## Mn2SeTe (space group #8)
HSEsol results
net magnetization: 0.00 μ_B/atom

## Li2SeO4 (space group Cmcm), on the lattice of Li2SO4
DFT-PBEsol results
remark: without LO-TO splitting
highest optical phonon frequency at Γ: 923 1/cm

## SnGe (space group Pmma)
DFT-PBE results
isotropic shear modulus μ (Hill approximation): 26.01 GPa
Hill Young's modulus EH: 65.48 GPa
Poisson's ratio (Voigt–Reuss–Hill average): 0.259
Vickers hardness (empirical model): 3.928 GPa
polycrystalline longitudinal elastic wave velocity vl: 3.883 km/s
polycrystalline shear wave velocity: 2.216 km/s

## Au2AgIn (space group #25)
rev-vdW-DF2 results
formation energy: -0.12 eV/atom

## CaI2 (calcium diiodide), 2D slab
rSCAN results
calculated smallest direct gap: 4.872 eV

## BaSrZr2O6 (space group #25)
r2SCAN0 results
calculated smallest direct gap: 6.318 eV

## hexagonal Co2Ge (space group P63/mmc)
DFT-PBE results
mass density: 9.120 g/cm3
avg. NN distance rNN: 2.374 angstrom
unit-cell parameter a: 4.000 angstrom
lattice parameter c: 5.006 angstrom
mean first-shell distance ⟨R⟩ for the Co site: 2.569 angstrom
expt.: density = 8.91 g/cm³ (hexagonal, theoretical), a = 3.93, c = 5 Å (NiAs type, composition may deviate from nominal)

## BaPbZrSnO6 (space group P4mm)
SevenNet-0 (machine-learned potential) results
V/N: 14.8 Å³/atom

## LaLuNi2O6 (space group Imm2), spins alternating (110) planes
DFT-PBEsol results
mass density: 8.295 g/cm3
avg. NN distance rNN: 1.988 angstrom

## In3GaTe2Se2 (space group #22), at 4.5 gigapascals
DFT (LDA) results
calculated band gap: 0.00 eV

## InAlAsSb (space group #156), (10-10) biaxial strain, ε∥ = +1.5%, ε⊥ = 0
DFT-PBEsol results
wavenumber of the lowest-lying optical phonon at the Brillouin zone centre (negative if imaginary): 44.26 1/cm

## 4H-zinc(II) sulfide, under biaxial strain of +1.6% in the (0001) plane
DFT-PBE results
static dielectric constant: 9.7
expt.: unstrained ZnS (sphalerite, F-43m): static permittivity = 8.3 (mineral)

## SrHfCu10 (space group #191)
DFT (LDA) results
remark: doubtful: it includes the strain energy of another functional's geometry
formation energy: 0.00 eV/atom

## Cd2AgZn (space group #225)
DFT (r2SCAN) results
wavenumber of the lowest-lying optical phonon at the Brillouin zone centre (negative if imaginary): 93.31 1/cm

## AlCo6P4 (space group #187)
DFT-PBEsol results
formation energy: -0.68 eV/atom

## HfGeSi2O8 (space group #6)
HSE06@PBE results
calculated smallest direct gap: 3.917 eV

## InGa3N4 (space group Cm)
DFT (LDA) results
calculated band gap: 1.16 eV
expt.: InGa3N4 (alloy, P63mc): band gap = 2.55 eV (film, 105 nm, 295 K, optical transmission)

## orthorhombic antimony(III) selenide (space group #62), under biaxial strain of +1% in the (100) plane
HSE06@PBE results
calculated smallest direct gap: 1.467 eV
expt.: unstrained Sb2Se3 (orthorhombic, Pnma): smallest direct gap = 1.17 eV (298 K)

## SrTiO3 (space group P4mm)
SevenNet-l3i5+D3(BJ) (machine-learned potential) results
V/N: 12.0 Å³/atom
expt.: SrTiO3 (Pm-3m): volume = 11.91 Å³/atom (diffraction)

## Hg2O (mercurous oxide) (space group #224), at 1 gigapascals
DFT (r2SCAN) results
V/N: 22.9 Å³/atom

## CaZn3O4 (space group #121), +1% [100] uniaxial strain, lateral dimensions fixed
DFT (LDA) results
orientationally averaged effective hole mass (harmonic average): 1.058 mₑ
E(ε) − E(0): 0.680 meV atom⁻¹
uniaxial stress (+ tensile, − compressive): 1.717 GPa

## NbW2ReS8 (space group #25), +1.6% uniaxial deformation along [001]
HSE06@PBE results
calculated smallest direct gap: 1.752 eV

## GaAlP2 (space group #156)
PET-OMAD-S (machine-learned potential) results
remark: without LO-TO splitting
highest optical phonon frequency at Γ: 430 1/cm

## orthorhombic magnesium silicon nitride, under biaxial strain of +1% in the (010) plane
HSE06@PBE results
calculated band gap: 5.24 eV
expt.: unstrained MgSiN2 (wurtzite-type superstructure, orthorhombic, Pna21): band gap = 5.6 eV (powder, X-ray absorption and emission spectroscopy)

## BaSr2CrO5 (space group #140)
PBE+U results
net magnetization: 0.22 μ_B/atom

## Co2Pt3Si10 (space group #139), under biaxial strain of +2.4% in the (001) plane
DFT (r2SCAN) results
V/N: 14.7 Å³/atom

## Li7HfO6 (space group #146)
SevenNet-0 (machine-learned potential) results
wavenumber of the lowest-lying optical phonon at the Brillouin zone centre (negative if imaginary): 142.6 1/cm

## WMoO6 (space group Imma)
MACE-MPA-0 (machine-learned potential) results
V/N: 14.6 Å³/atom

## L12 Ag3In
DFT-PBE results
density of states N(E) averaged over approximately EF ± 0.2 eV: 0.308 states/eV per atom
⟨vF⟩: 12.22 10⁵ m/s

## 1T-VTe2 (space group P-3m1)
DFT-PBE results
remark: doubtful: it includes the strain energy of another functional's geometry
formation energy: -0.29 eV/atom

## Li2TaNbO6 (space group #148), under biaxial strain of +0.8% in the (0001) plane
DFT-PBEsol results
orientationally averaged effective hole mass (harmonic average): 1.712 mₑ
E(ε) − E(0): 0.799 meV atom⁻¹
average in-plane stress (tensile positive): 1.929 GPa

## In3GaP4 (space group #160)
DFT-PBEsol results
formation energy: -0.23 eV/atom